Computed values

OFR2 run on cubic niobium(IV) carbide, Se_{C}, on 1 of 16 sublattice sites finished: DOS near EF (about ±0.4 eV) = 0.338 states/eV per atom
PBEsol run on TiPd4 (space group I4/m) finished: DOS near EF (about ±0.2 eV) = 1.000 states/eV per atom, shear modulus (VRH average) = 66.05 GPa, E_VRH = 178.6 GPa, C11 = 276.6 GPa, C12 = 145.5 GPa, C13 = 178.6 GPa
PBEsol+SOC run on NbCr (space group Pm-3m), (110) surface, 4.3 Å film finished: net magnetic moment μ = 0.7 μ_B/atom
r²SCANh run on B3Si (space group Imma) finished: theoretical largest spacing between adjacent energy levels near the Fermi level = 2.050 eV, theoretical E_gap (HOMO-LUMO) = 2.050 eV; vs lab value: band gap = 2.0 eV (diffuse reflectance)
r²SCAN+SOC run on Hf6TiN7 (space group I4/mmm), C_{N} (site 3 of 4), 14.3% C-doped finished: DOS near EF (about ±0.4 eV) = 0.312 states/eV per atom
SevenNet-l3i5 (machine-learned potential) run on Cs3F2Cl (space group P-3m1) finished: lowest ω_opt(Γ) (< 0 if imaginary) = 32.14 cm-1
HSE06 run on Sn2Ge3Se2Te3 (space group R3m), (11-20) surface, 8.3 Å film finished: ionization potential = 5.0 eV
DSH run on BeV2O6 (space group C2), N_{O} (site 3 of 3), 8.33% N-doped finished: theoretical largest spacing between adjacent energy levels near the Fermi level = 3.643 eV, theoretical E_gap (HOMO-LUMO) = 3.643 eV, total spin magnetic moment of the cell = 1 μ_B, largest local spin magnetic moment μ_spin = 0.748 μ_B
SevenNet-l3i5 (machine-learned potential) run on Sc4Pd2AgIn(10-10) (space group R-3m), 4.1 Å slab finished: E_surf = 0.9 J/m^2
LDA run on MnSn4 (space group Fmmm), O_{i}^0, 30-atom simulation cell, Mn-rich chemical potentials (remark: doubtful: it includes the strain energy of another functional's geometry) finished: energy of formation = -0.9 eV
HSE06 run on MgCdZnO3 (space group P2/m), Ga_{Zn} (site 2 of 2), 12.5% Ga-doped finished: theoretical largest spacing between adjacent energy levels near the Fermi level = 1.839 eV, theoretical E_gap (HOMO-LUMO) = 0.000 eV
PBEsol run on NbCo2Ni2Ag (space group Imm2) finished: average volume per atom = 12 A^3/atom
SevenNet-l3i5 (machine-learned potential) run on NbPd4 (space group I4/m) finished: average volume per atom = 16 A^3/atom
r2SCAN run on RhNi3Si2(010) (space group Pmc2_1), 13.8 Å slab finished: work function φ = 4.6 eV
r2SCAN run on manganese metal (Mn) (space group Cmcm), (010) slab, 13.7 Å slab finished: E_surf = 3.4 J/m^2
optB88-vdW run on Hf3Zr3ZnBi2 (space group P31m), neutral Hf-on-Bi antisite, 27-atom cell finished: DOS near EF (about ±0.4 eV) = 0.776 states/eV per atom
r²SCAN+rVV10 run on Sc2AlSi2 (space group P4/mbm), neutral Si vacancy, 30-atom cell, from the pure elements finished: energy of formation = 2.1 eV
optPBE-vdW run on Zn3Ga3Al (space group R-3), V_{Al}^0, 28-atom cell, chemical potentials of the pure elements (remark: doubtful: it includes the strain energy of another functional's geometry) finished: energy of formation = 0.0 eV
HSE06 run on CuIrS2 (space group P2_1/m) (remark: doubtful) finished: theoretical largest spacing between adjacent energy levels near the Fermi level = 2.036 eV, theoretical E_gap (HOMO-LUMO) = 2.036 eV
vdW-DF2 run on La2AgAuGa4 (space group Amm2) finished: theoretical band-gap energy = 0.0 eV
HSE06+D3(BJ) run on TiBr2 (space group C2/m), neutral Br vacancy (site 2 of 2), 36-atom cell (remark: doubtful: the cells may be in different spin or electronic states, so their differences needn't come from the stated change) finished: theoretical largest spacing between adjacent energy levels near the Fermi level = 0.920 eV
rVV10 run on W3SnS7Se (space group P3m1), F_{i}^0, 36-atom cell, chemical potentials of the pure elements finished: energy of formation = 0.6 eV
HSE06 run on SnPtO4(100) (space group Cmmm), 6.5 Å slab finished: theoretical smallest valence-to-conduction band gap at the same k-point = 1.842 eV
r2SCAN run on Ag2Cu3(10-11) (space group R-3m), 7.0 Å slab finished: E_surf = 1.2 J/m^2
PET-OMat-S (machine-learned potential) run on In6P5As (space group Pmm2), Ru_{In} (site 4 of 4), on 1 of 12 sublattice sites finished: substitutional energy = 1.7 eV
PBEsol run on AlSnO3 (space group P-31m), (10-10) surface, 8.6 Å film finished: ionization potential = 7.1 eV
EV93 run on W3SeO12 (space group R-3) (remark: doubtful) finished: effective mass of electrons = 0.62 m₀
r²SCAN+D3(BJ) run on NaSO4(001) (space group P-1), 17.3 Å slab finished: ionization potential = 7.7 eV
r²SCAN+rVV10 run on HPbSeBr (space group C2/m), H_{i}^0, 24-atom simulation cell (remark: doubtful) finished: total spin magnetic moment of the cell = 1 μ_B, largest local spin magnetic moment μ_spin = 0.330 μ_B
mTASK run on Ca3Mg2Al (space group P4/mmm) finished: theoretical band-gap energy = 0.0 eV
PBEsol run on molybdenum phosphide (MoP) (space group P-6m2), Zn_{Mo}, on 1 of 27 sublattice sites finished: DOS near EF (about ±0.4 eV) = 0.396 states/eV per atom
MS2 run on In2Ga3BAs6 (space group Pm) finished: photon energy at which the absorption coefficient reaches 10 μm⁻¹ = 1.886 eV, R(589 nm) = 39.21 %, 589 nm refractive index = 4.188, Im(ñ) at 589 nm = 0.801, 193 nm refractive index = 1.275, Im(ñ) at 193 nm = 2.596